r2SCAN predicts that Pt₃Sc [Pm3̄m] (at the lattice parameters of GdPt₃) has a theoretical bandgap of 0.0 eV. GW (G0W0 from PBE) gives ordered In₀.₅Al₀.₅N [P3m1] (at the lattice parameters of GaAlN₂) a theoretical bandgap of 2.7 eV. In the lab, In0.5Al0.5N (alloy, wurtzite, P63mc) shows an optical gap of 2.56 eV (film, sputtered on sapphire, degenerate n-type 10^20-10^21 cm-3, Burstein-Moss shifted). PBEsol predicts that MoN₂Zr [R3̄m] ([112̄0]–[0001] shear strain: +1.8%) has a theoretical bandgap of 0.0 eV. HSE06@PBE predicts that GeHfN₈Si₂Sn₂ [Pm] has a theoretical bandgap of 2.9 eV. r2SCAN predicts that C₂HfTa [Pm] ([001]–[010] shear strain: +3%) has a theoretical bandgap of 0.0 eV. PBE predicts that ordered Cd₀.₅Hg₀.₅S [P4̄m2] has a theoretical bandgap of 0.2 eV. GW (G0W0 from PBE) gives LiI [Fm-3m] (at 1 GPa) a theoretical bandgap of 6.1 eV. As measured, LiI (rock salt, Fm-3m) at ambient pressure has a band gap of 6.1 eV (mostly low-temperature values). HSE06@PBE predicts that GeHfO₄ [Cmmm] ((001) in-plane biaxial strain of -1.5%) has a theoretical bandgap of 3.6 eV. HSE06@PBE gives ordered Ge₂.₅Si₀.₅N₄ [Pm] (+2% strain applied along the [001] axis) a theoretical bandgap of 3.6 eV. HSE06 predicts that α-CsI₃Sn [Pm3̄m] (-1.6% strain applied along the [001] axis) has a theoretical bandgap of 0.7 eV. PBE gives AuGe₂In₂Pt [R3̄m] (-0.8% strain applied along the [112̄0] axis) a theoretical bandgap of 0.0 eV. HSE06 gives a 2D sheet of ClScTe (uniaxially strained in-plane by +3.6%, normal to a shortest lattice vector) a theoretical bandgap of 3.0 eV. B3LYP predicts that AsGa₃Sb₂ [Imm2] (-2.4% strain applied along the [100] axis) (remark: doubtful: the step to a band edge, which was taken from another method's bands, may not hold here) has a theoretical bandgap of 0.0 eV. PBEsol gives SrC2N2Se2 [C2/c] a theoretical bandgap of 3.2 eV. PBE+D3(BJ) predicts that orthorhombic BiF₃ has a theoretical bandgap of 5.0 eV. PBE predicts that CuInPb₂ [P4/mmm] (at the lattice parameters of Pt₂CuIn) has a theoretical bandgap of 0.0 eV. PW91 gives NiPdSi₂ [P2₁/m] ((001) in-plane biaxial strain of +1.5%) a theoretical bandgap of 0.0 eV. GLLB-SC predicts that parascandolaite (F₃KMg) (+1.5% strain applied along the [110] axis) has a theoretical bandgap of 13.0 eV. GFN1-xTB (tight binding) predicts that Mo₂NbSe₈W [P3m1] (-3% biaxial strain in (0001), no Poisson relaxation) has a theoretical bandgap of 0.0 eV. PW91 predicts that GeNiRuSi [P2₁] has a theoretical bandgap of 0.0 eV. PBE+D3 gives Ag₂CuIS₃Te [Cm] a theoretical bandgap of 0.8 eV. HSE06@PBE predicts that LaBiAl2O6 [Imm2] has a theoretical bandgap of 4.4 eV. PBE+D3(BJ)-ATM predicts that O₄SiZr [P2₁/c] (at the lattice parameters of GeSiO₄) has a theoretical bandgap of 3.2 eV. When unstrained O4SiZr (body-centred tetragonal, I41/amd) is measured, the band gap is 6.5 eV (approximate experimental value). GW (G0W0 from PBE) predicts that BN [P6̄m2] has a theoretical bandgap of 5.8 eV. In experiments on it, the optical gap is 6.04 eV (deep-UV cryogenic micro-photoluminescence of the exciton). r2SCAN gives FeSi [P213] (on the lattice of RuSi) a theoretical bandgap of 0.0 eV. In the lab, unstrained FeSi (B20 (ε), P213) shows a band gap of 0.05 eV. optB88-vdW predicts that Heusler Ag₂InLi has a theoretical bandgap of 0.0 eV. r2SCAN0 gives As₄Cd₂SbTa [Pmm2] a theoretical bandgap of 0.0 eV. B3LYP predicts that GeO₄Ti [F4̄3m] ((001) in-plane biaxial strain of -4.5%) has a theoretical bandgap of 6.2 eV. PBE predicts that NbO₆RuSr₂ [C2/m] (-2% strain applied along the [010] axis) has a theoretical bandgap of 0.0 eV. rSCAN gives AlB₂P₃ [Cmcm] a theoretical bandgap of 0.7 eV. GW (G0W0 from PBE) gives cubic AlLaO₃ [Pm3̄m] (at a pressure of 9 GPa) a theoretical bandgap of 4.9 eV. Measurements on AlLaO3 (perovskite, R-3c) at ambient pressure find a band gap of 5.6 eV. HSE06 predicts that a sheet of VSSe (+1% biaxial strain in its plane) has a theoretical bandgap of 0.8 eV.